First-principles data

Within rVV10, a Sb atom occupying a Te lattice site in Hf3S3Se2Te (space group P3m1) (substitution level 1/4) is found to have an electronic DOS in a window of about ±0.4 eV centered on the Fermi energy of 0.208 states/eV per atom.

A neutral Ti vacancy (site 1 of 2) in CrTi3N4 (space group Pmmm) (32 atoms per supercell) was studied in r2SCAN, where its electronic DOS in a window of about ±0.4 eV centered on the Fermi energy equals 0.353 states/eV per atom, its spin polarization near the Fermi level equals -13.94 %, its total spin magnetic moment of the cell equals 9.359 Bohr magnetons and its maximum local spin moment equals 2.313 Bohr magnetons.

A Cd atom occupying an In lattice site (next to 2 As and 2 N) in Al2In2NAs3 (space group Amm2) (Cd doping level: 25%) was studied in SOGGA, where its electronic DOS in a window of about ±0.4 eV centered on the Fermi energy equals 0.255 states/eV per atom.

Within LDA, neutral antisite Sc on the Y sublattice (site 3 of 4) in ScY4Se7 (space group Cm) (36 atoms per supercell) is found to have an electronic DOS in a window of about ±0.4 eV centered on the Fermi energy of 0.272 states/eV per atom.

Within rev-vdW-DF2, Ni3CoB4 (space group Pm) is found to have an electronic DOS in a window of about ±0.4 eV centered on the Fermi energy of 0.474 states/eV per atom.

A neutral native Y interstitial in Chevrel-phase Mo6YS8 (space group R-3) (30 atoms per supercell) was studied in SOGGA (remark: doubtful: the average over energy may be far from the value at the Fermi level itself, and can even change the other way), where its electronic DOS in a window of about ±0.4 eV centered on the Fermi energy equals 0.198 states/eV per atom.

Ba substituting for La (12-fold site) in La4O (space group R-3m) (1 in 28) was studied in r2SCAN, where its electronic DOS in a window of about ±0.4 eV centered on the Fermi energy equals 1.071 states/eV per atom.

Within r2SCAN, a neutral Pd vacancy in Sc4PdGa3 (space group Pmm2) (32-atom cell) is found to have an electronic DOS in a window of about ±0.4 eV centered on the Fermi energy of 0.757 states/eV per atom.

Within r²SCAN+SOC, Sn4Si4C3Ge5 (space group P1) is found to have an electronic DOS in a window of about ±0.4 eV centered on the Fermi energy of 0.079 states/eV per atom.

Within GAM, Co2MnSi (space group P4/mmm) is found to have an electronic DOS in a window of about ±0.4 eV centered on the Fermi energy of 0.505 states/eV per atom and a maximum local spin moment of 3.213 Bohr magnetons. In experiments on Co2MnSi (L21, Fm-3m), the ordered moment is 3.6 μB (for Mn).

A neutral Pd vacancy in LaPdAgSn2 (space group P4/nmm) (30-atom cell) was studied in r²SCAN+SOC, where its electronic DOS in a window of about ±0.4 eV centered on the Fermi energy equals 0.426 states/eV per atom.

Within r2SCAN, a neutral Pd vacancy in Zn2PdY3 (space group P4/mmm) (24 atoms per supercell) is found to have an electronic DOS in a window of about ±0.4 eV centered on the Fermi energy of 0.712 states/eV per atom.

A neutral Al vacancy (site 1 of 2) in YNi2Al3 (space group P6/mmm) (36-atom cell) was studied in PBEsol, where its electronic DOS in a window of about ±0.4 eV centered on the Fermi energy equals 0.508 states/eV per atom.

bixbyite-type vanadium sesquioxide was studied in PBEsol, where its electronic DOS in a window of about ±0.4 eV centered on the Fermi energy equals 0.704 states/eV per atom, its spin polarization near the Fermi level equals 95.32 % and its maximum local spin moment equals 1.689 Bohr magnetons. Experiment gives it an ordered moment of 0.4 μB (cubic bixbyite, for V, 4 K, neutron powder diffraction).

Within HSE06, BiSc2Se (space group C2/m) is found to have an electronic DOS in a window of about ±0.4 eV centered on the Fermi energy of 0.401 states/eV per atom, a shear modulus (VRH average) of 45.59 GPa, a Young's modulus (Voigt–Reuss–Hill average) of 113.8 GPa, a Poisson's ratio from the Hill-averaged bulk and shear moduli of 0.248, an aggregate compressional wave velocity VP of 4.496 km/s and a polycrystalline transverse sound velocity of 2.603 km/s.

A neutral Mg vacancy (8-fold site) in Cu4ZrMg3 (space group R-3m) (32 atoms per supercell) was studied in r2SCAN, where its electronic DOS in a window of about ±0.4 eV centered on the Fermi energy equals 0.461 states/eV per atom.

Neutral antisite Fe on the Ga sublattice in Ga4Co2Fe (space group I4/mmm) (28 atoms per supercell) was studied in BEEF-vdW (remark: doubtful), where its electronic DOS in a window of about ±0.4 eV centered on the Fermi energy equals 0.561 states/eV per atom, its spin polarization near the Fermi level equals -5.55 %, its total spin magnetic moment of the cell equals 5.494 Bohr magnetons and its maximum local spin moment equals 2.848 Bohr magnetons.

An As atom occupying a Si lattice site (site 5 of 8) in GeSi8C (space group Imm2) (substitution level 1/40) was studied in PBEsol, where its electronic DOS in a window of about ±0.4 eV centered on the Fermi energy equals 0.144 states/eV per atom.

A neutral W vacancy (4-fold site) in V2W2S5Te3 (space group Pm) (24 atoms per supercell) was studied in r²SCAN+D3(BJ), where its electronic DOS in a window of about ±0.4 eV centered on the Fermi energy equals 0.502 states/eV per atom.

A Ge atom occupying an Al lattice site (site 1 of 3) in Al10Cu4Ru (space group I4/mmm) (substitution level 1/20) was studied in HSE06, where its electronic DOS in a window of about ±0.4 eV centered on the Fermi energy equals 0.292 states/eV per atom.

full-Heusler FeCo2Si was studied in rev-vdW-DF2, where its electronic DOS in a window of about ±0.4 eV centered on the Fermi energy equals 1.164 states/eV per atom, its spin polarization near the Fermi level equals -67.03 % and its maximum local spin moment equals 2.665 Bohr magnetons. As measured, it has an ordered moment of 2.6 μB (L2_1 full Heusler, for Fe, 300 K, XMCD at L2).

W2TiMoSe8 (space group Pmm2) was studied in r2SCAN, where its electronic DOS in a window of about ±0.4 eV centered on the Fermi energy equals 0.296 states/eV per atom.

A Te atom occupying a Br lattice site in TaCs2BrI5 (space group I4mm) (substitution level 1/4) was studied in optB88-vdW, where its electronic DOS in a window of about ±0.4 eV centered on the Fermi energy equals 0.674 states/eV per atom.

Ni17Nb (space group Amm2) (near configuration) was studied in PBEsol, where its electronic DOS in a window of about ±0.4 eV centered on the Fermi energy equals 1.558 states/eV per atom, its spin polarization near the Fermi level equals -48.46 %, its total spin magnetic moment of the cell equals 14.32 Bohr magnetons, its maximum local spin moment equals 0.632 Bohr magnetons and its pairwise interaction energy ΔE_int (positive = repulsive) equals 0.705 eV.

Within PBEsol, Bi3CuLa5 (space group P63/mcm) is found to have an electronic DOS in a window of about ±0.4 eV centered on the Fermi energy of 1.055 states/eV per atom.

Ta substituting for Hf in HfTe2 (space group P-3m1) (under -2.4% of biaxial strain in the (0001) plane, 25% Ta) was studied in LDA, where its electronic DOS in a window of about ±0.4 eV centered on the Fermi energy equals 0.402 states/eV per atom.

Within r²SCAN+rVV10, Re substituting for Pt in 1T-PtSe2 (space group P-3m1) (1 in 9) is found to have an electronic DOS in a window of about ±0.4 eV centered on the Fermi energy of 0.201 states/eV per atom, a spin polarization near the Fermi level of -26.98 % and a total spin magnetic moment of the cell of 2.946 Bohr magnetons.

Within HSE06, a Rh atom occupying a Nb lattice site in Nb3Se4 (space group P63/m) (Rh doping level: 16.7%) is found to have an electronic DOS in a window of about ±0.4 eV centered on the Fermi energy of 0.252 states/eV per atom.

Within HSE03, neutral antisite Cr on the Si sublattice in Cr2CeCSi2 (space group P4/mmm) (24 atoms per supercell) is found to have an electronic DOS in a window of about ±0.4 eV centered on the Fermi energy of 0.696 states/eV per atom.

A neutral Ni-on-Zr antisite in ZrFeNiSi2 (space group I-4m2) (25-atom cell) was studied in r²SCAN-L, where its electronic DOS in a window of about ±0.4 eV centered on the Fermi energy equals 0.635 states/eV per atom.

ZrTi3Ta2Ge4 (space group Amm2) was studied in optB88-vdW, where its electronic DOS in a window of about ±0.4 eV centered on the Fermi energy equals 0.546 states/eV per atom and its mixing energy relative to Ti2TaGe2 and Zr2TaGe2 in the P4/mbm structure equals 15.90 meV per atom.

RuWGe2 (space group Fm-3m) was studied in HISS, where its electronic DOS in a window of about ±0.4 eV centered on the Fermi energy equals 0.938 states/eV per atom.